- Ba$_2$MnMoO$_6$ [Fm$\bar{3}$m], biaxially strained by +4.5% in the (001) plane, cell otherwise fixed: PBEsol mean nearest-neighbour distance 2.151 Å, shortest Mn–neighbor distance in the first coordination shell 2.064 Å, maximum first-shell Mn–neighbour separation r$_{max}$ 2.244 Å
- w-AlN, [11$\bar{2}$0] axis strained uniaxially by -4.5%: r2SCAN (remark: doubtful: it includes the strain energy of another functional's geometry) E(ε) − E(0) 17.25 meV atom⁻¹
- GaSe, two-dimensional crystal: HSE06@PBE calculated lowest direct bandgap 3.102 eV
- Ni$_3$Pd [P$\bar{3}$m1]: PBEsol total magnetic moment per atom 0.55 μ_B/atom [expt.: Ni0.75Pd0.25 (alloy, Fm-3m): saturation moment per atom = 0.59 μB]
- CdTe$_4$Zn$_3$ [P3m1]: r2SCAN electron band mass 0.12 m₀
- wurtzite GaN [P6$_3$mc], +4.5% [1$\bar{1}$00]/[0001] shear strain: PET-OMat-S (machine-learned potential) (remark: without LO-TO splitting) ω$_{max}$(Γ) 652 cm^-1 [expt.: unstrained GaN (P63mc): highest zone-centre phonon = 692 cm⁻¹ (300 K, inelastic x-ray scattering)]
- B1 OZn: AM05 (remark: doubtful: the result may have an error that comes from the set-up or the analysis) shear modulus (VRH average) 67.06 GPa, Young's modulus E in the Hill approximation 177.1 GPa, single-crystal elastic constant C11 267.6 GPa, single-crystal elastic constant C12 118.9 GPa, single-crystal elastic constant C13 111.8 GPa, single-crystal elastic constant C33 260.2 GPa [expt.: OZn (P63mc): Young's modulus = 120 GPa (303 K); OZn (wurtzite, P63mc): shear modulus = 45 GPa]
- In$_2$N$_4$ScY [P3m1], under biaxial strain of -1.5% in the (11$\bar{2}$0) plane: r2SCAN mean atomic volume 15.6 Å³ per atom
- HfTaS2Se2, sheet: RPBE DOS within ~0.2 eV of E$_F$ 0.351 states/eV per atom
- SrPbTi2O6 [P4/mmm]: PBE calculated VBM–CBM gap 1.86 eV [expt.: Pb0.5Sr0.5TiO3 (alloy): optical gap = 3.55 eV (film)]
- Li2AgAl [F-43m], on the lattice of Li2AgSn: PBEsol calculated VBM–CBM gap 0.00 eV
- KLaMoO4 [P4/nmm, #129]: AM05+U total magnetic moment per atom 0.27 μ_B/atom
- GaAlSb2 [R3m]: PET-OMAD-S (machine-learned potential) compression modulus 48 GPa
- Al$_4$AsP$_3$ [Amm2], under biaxial strain of -2.4% in the (001) plane: PBE0@PBE calculated lowest direct bandgap 2.769 eV
- Co$_4$Nb$_3$Ti [P4/mmm]: PW91 DOS within ~0.2 eV of E$_F$ 0.905 states/eV per atom, spin polarization ratio near the Fermi energy 39.45 %, max. atomic spin moment m$_s$ 1.322 μ_B
- Al$_5$As$_2$P$_2$Sb [I$\bar{4}$m2], lattice fixed to that of Ga$_5$P$_2$As$_2$Sb: PBEsol electron band mass 0.36 m₀
- Ge2Si [C2/m], at 8 GPa: Tersoff (force field) lowest zone-center optical phonon frequency (negative if imaginary) 142.8 cm^-1
- CdSe$_2$Zn [P$\bar{4}$m2]: PBE0 calculated lowest direct bandgap 2.565 eV [expt.: CdSe2Zn (alloy, F-43m): band gap = 2.1 eV (experimental value quoted from Adachi's 2009 compilation)]
- S$_2$SeSn$_2$Te, two-dimensional crystal: r2SCAN (remark: doubtful) vacuum work function 5.18 eV
- h-BN [P63/mmc], -1% biaxial strain in the (0001) plane: HSE06@PBE calculated lowest direct bandgap 4.919 eV [expt.: BN (hexagonal (h-BN), P63/mmc): smallest direct gap = 6.4 eV (film, 300 K, photocurrent spectroscopy)]
- FeMn3 [Pm-3m]: PET-OMat-S (machine-learned potential) shear modulus (VRH average) 80.68 GPa, Young's modulus E in the Hill approximation 210.2 GPa, single-crystal elastic constant C11 227.8 GPa, single-crystal elastic constant C12 152.1 GPa, single-crystal elastic constant C44 133.1 GPa, Poisson's ratio (Hill) 0.302
- CdPb$_3$Se$_4$ [C2/m], under biaxial strain of +3% in the (100) plane: PBE mean atomic volume 29.4 Å³ per atom
- akimotoite (MgO$_3$Si) [R$\bar{3}$], under biaxial strain of +3% in the (0001) plane: BLYP lowest zone-center optical phonon frequency (negative if imaginary) 242.1 cm^-1
- CuKO$_2$ [Cmcm]: PBEsol (remark: doubtful) static dielectric constant 6.5
- In$_2$SSe, two-dimensional crystal: SCAN (remark: doubtful) ionization energy 6.52 eV
- ZrCl4 [P2/c], -3% uniaxial strain along [100]: HSE06@PBE calculated VBM–CBM gap 5.23 eV
- C$_8$PbSi$_7$ [P3m1]: B3LYP calculated lowest direct bandgap 2.162 eV
- BiLiO$_3$ [R$\bar{3}$c], under 5 GPa pressure: PBEsol calculated VBM–CBM gap 0.86 eV [expt.: BiLiO3 (Pccn) at ambient pressure: band gap = 1.63 eV]
- BaO$_3$Ta [Pm$\bar{3}$m]: SevenNet-0 (machine-learned potential) formation energy -2.91 eV atom⁻¹
- Mg$_2$SSe [P4/mmm], [110] axis strained uniaxially by -1.5%: MACE-MPA-0 (machine-learned potential) E(ε) − E(0) 1.535 meV atom⁻¹, stress along the uniaxial loading direction (positive for tension) -1.739 GPa
- FeMnNiPt [P4mm], under biaxial strain of -2.4% in the (110) plane: revTPSS total magnetic moment per atom 1.88 μ_B/atom
- Ba$_2$O$_6$SnTi [Fm$\bar{3}$m]: PBE calculated VBM–CBM gap 2.95 eV